Crystal, Space group, Case, Method, Remark, Result, measured
SnTe, R3m, (01-12) surface, DFT-r2SCAN, -, E_surf 0.19 J/m², -
Nb₃Zn₂N, P4₁32, -, DFT-r2SCAN, -, crystallographic density D_x 8.28 g/cc; energy above the lowest-energy combination of other phases -6 meV/atom; cohesive energy E_c 5.18 eV/atom; electronic DOS g(E_F) 0.20 per eV per atom, -
Co, Fm-3m, -, "r2SCAN, with the LDA for the positron", -, lifetime of delocalized positrons in the perfect lattice 93.5 ps, -
calcium-ferrite-type CaGa₂O₄, -, calcium-site silver (Ag_Ca), "r2SCAN, against HSE06's band edges", -, donor ionization energy 3.56 eV; acceptor ionization energy 1.84 eV; energy separation between the deepest defect level and the nearest band edge 1.84 eV, -
NbS₃-I, -, -, DFT-r2SCAN, -, volume per atom 20.0 Å³ per atom, -
Ne₆₃Cu, Fm-3m, -, rev-vdW-DF2, -, heat of formation 0.03 eV/atom, -
LaHgGa, P63mc, (10-12) surface, DFT-r2SCAN, -, "r2SCAN E_ads(CH₄, molecular) -0.23 eV", -
AgCdGaTe₃, I-42d, -, r2SCAN+rVV10, -, volume per atom 31.6 Å³ per atom, -
Y5Ir2In4, Pbam, -, DFT-r2SCAN, -, net magnetization 0.00 Bohr magnetons per atom, -
InAlS₃, P6₁, -, "the study of doping limits (r2SCAN, against HSE06's band edges)", -, "E_C − E_F at the n-type doping limit 0.19 eV; p-type doping limit relative to the valence band maximum 0.85 eV; min(n-type doping limit below CBM, p-type doping limit above VBM) 0.19 eV", -
Rh₂SnAs, Pmn2₁, (011) facet, DFT-r2SCAN, -, E_surf 1.34 J/m², -
CuMg₂InS₄, I-42m, -, DFT-HSE06, -, computed minimum direct energy gap 2.47 eV; crystallographic density D_x 3.33 g/cc; energy above the lowest-energy combination of other phases 17 meV/atom, -
Ti2CN, R-3m, -, DFT-r2SCAN, -, shear modulus G 209 GPa; E 502 GPa, "Ti2CN (alloy, Fm-3m): Young's modulus = 430 GPa (sound velocity)"
Tl₄Mo₅O₁₇, P-1, -, DFT-r2SCAN, -, crystallographic density D_x 6.10 g/cc; energy above the lowest-energy combination of other phases 1 meV/atom; cohesive energy E_c 5.14 eV/atom, -
Ta₇Ni₆, R-3m, -, DFT-r2SCAN, -, crystallographic density D_x 14.51 g/cc; energy above the lowest-energy combination of other phases 13 meV/atom; cohesive energy E_c 6.70 eV/atom; electronic DOS g(E_F) 0.95 per eV per atom, -
Zr₃As, P4₂/n, -, DFT-r2SCAN, -, net magnetization 0.00 Bohr magnetons per atom, -
Mn₄Co₃, R-3, (4-3-11) facet, DFT-r2SCAN, -, E_surf 2.57 J/m², -
B33 ZrAl, -, (021) facet, DFT-r2SCAN, -, E_surf 1.94 J/m², -
Sb₄Se₃S₃, P2₁/m, (001) facet, r2SCAN+rVV10, -, E_surf 0.21 J/m², -
Ti₄C₃, C2/m, (101) facet, DFT-r2SCAN, -, E_surf 2.09 J/m², -
Ti₂V₂C₃, C2/m, (201) facet, DFT-r2SCAN, -, E_vac − E_F 3.68 eV, -
KCdAsO₄, R-3, -, DFT-r2SCAN, -, volume per atom 17.1 Å³ per atom, -
SmScO3, Pnma, -, DFT-HSE06, 4f levels left out, computed energy band gap 6.25 eV, "SmScO3 (Pnma): band gap = 5.55 eV (film, ellipsometry)"
TiFePt₂, I4/mmm, (213) facet, DFT-r2SCAN, -, E_surf 2.38 J/m², -